Computed values

Within DFT (LDA), ordered In0.5Ga0.5S in C2/c, monoclinic is found to have a V/N of 22.1 Å³/atom.

Within PET-OMAD-S+D3(BJ) (machine-learned potential), SiC in Cmmm is found to have a V/N of 14.1 Å³/atom. Experiment gives SiC (R3m) a volume of 10.33 Å³/atom (diffraction).